DFT results

Calculations on BiPtIr2O6 [Cmmm, No. 65] with r²SCAN yield a bulk modulus of 230 GPa.
With r²SCAN, we obtain for monoclinic O$_{8}$Ti$_{3}$Zn$_{2}$ [P2$_{1}$] a bulk modulus of 36 GPa.
Calculations on cubic GeNb [P2$_{1}$3] with r²SCAN yield a bulk modulus of 170 GPa.
Calculations on rhombohedral Fe$_{3}$O$_{7}$V [R3] with r2SCAN+U yield a bulk modulus of 74 GPa.
With r²SCAN, we obtain for CuRh2Se4 [Fd-3m] a bulk modulus of 101 GPa.
Calculations on monoclinic Fe$_{3}$O$_{8}$Re [C2] with r²SCAN yield a bulk modulus of 89 GPa.
Calculations on tetragonal CdS$_{4}$Y$_{2}$ [I$\bar{4}$m2] with r2SCAN+rVV10 yield a bulk modulus of 82 GPa.
Calculations on PtSc2ZrO6 [Cmmm] with r²SCAN yield a bulk modulus of 203 GPa.
With r²SCAN, we obtain for monoclinic AlBeMgN$_{4}$Nb [Pc] a bulk modulus of 169 GPa.
With r²SCAN, we obtain for orthorhombic scandium orthoborate [Cmcm] a bulk modulus of 153 GPa. When ScBO3 (R-3c) is measured, the bulk modulus is 166 GPa (synchrotron powder XRD in a diamond anvil cell at room temperature).
With r2SCAN+rVV10, we obtain for orthorhombic lead orthostannate [Pbam] a bulk modulus of 51 GPa. In the lab, Pb2SnO4 (Pbam) shows a bulk modulus of 36 GPa (orthorhombic ambient phase, high-pressure powder X-ray diffraction).
Calculations on tetragonal CHfMnTi [I4mm] with r²SCAN yield a bulk modulus of 139 GPa.
With r2SCAN+U, we obtain for CrVO4-type TiPO4 [Cmcm] a bulk modulus of 106 GPa. Measurements on it find a bulk modulus of 72 GPa (single crystal, room-temperature X-ray diffraction under pressure).
Calculations on FePtAl2 [Fm-3m] with r²SCAN yield a bulk modulus of 157 GPa.
With r²SCAN, we obtain for tetragonal Al$_{3}$Cu$_{2}$Ni$_{8}$Ta$_{2}$Zn$_{5}$ [P4/mmm] a bulk modulus of 168 GPa.
With r²SCAN, we obtain for orthorhombic potassium monoferrite [Pbca] a bulk modulus of 58 GPa.
With r2SCAN+U, we obtain for calcite-type iron(III) borate [R$\bar{3}$c] a bulk modulus of 196 GPa. In the lab, it shows a bulk modulus of 223.5 GPa (trigonal, 298 K, adiabatic, Hill average of single-crystal stiffnesses, Brillouin scattering).
With r²SCAN, we obtain for hexagonal MoPdRh$_{6}$ [P$\bar{6}$m2] a bulk modulus of 275 GPa.
With r²SCAN, we obtain for orthorhombic Pt$_{3}$Rh$_{2}$Zn$_{3}$ [Pmmm] a bulk modulus of 205 GPa.
Calculations on FeRuIr [P3m1] with r²SCAN yield a bulk modulus of 272 GPa.
With r²SCAN, we obtain for Ag5H2F12 [P21/c] a bulk modulus of 46 GPa.
With r2SCAN+U, we obtain for triclinic O$_{6}$OsScTi [P1] a bulk modulus of 126 GPa.
With r2SCAN+U, we obtain for monoclinic diiron trioxide [C2/m] a bulk modulus of 156 GPa. When Fe2O3 (hematite, R-3c) is measured, the bulk modulus is 199 GPa (isothermal, pressure derivative assumed 4, powder XRD).
With r²SCAN, we obtain for orthorhombic BeC$_{3}$Li$_{2}$ [Pmma] a bulk modulus of 133 GPa.
With r²SCAN, we obtain for tetragonal BeCl$_{4}$Li$_{2}$ [I$\bar{4}$] a bulk modulus of 20 GPa.
Calculations on tetragonal Ba$_{2}$K$_{2}$OTe$_{2}$ [I4/mmm] with r²SCAN yield a bulk modulus of 26 GPa.
Calculations on WFe [Pm-3m] with r²SCAN yield a bulk modulus of 251 GPa.
Calculations on Mn3Ti8N12 [C2/m] with PBEsol yield a bulk modulus of 257 GPa.
Calculations on orthorhombic BaFe$_{2}$O$_{6}$Te [Cmc2$_{1}$] with r²SCAN yield a bulk modulus of 99 GPa.
Calculations on trigonal Ag$_{2}$Cl$_{3}$Li [P$\bar{3}$m1] with r²SCAN yield a bulk modulus of 43 GPa.
With r2SCAN+U, we obtain for V3O5 [P2/c] a bulk modulus of 210 GPa. In the lab, it shows a bulk modulus of 269 GPa (single crystal, isothermal, linear PV fit, diamond anvil cell XRD).
Calculations on Ba2MoN3 [Cmce] with r²SCAN yield a bulk modulus of 71 GPa.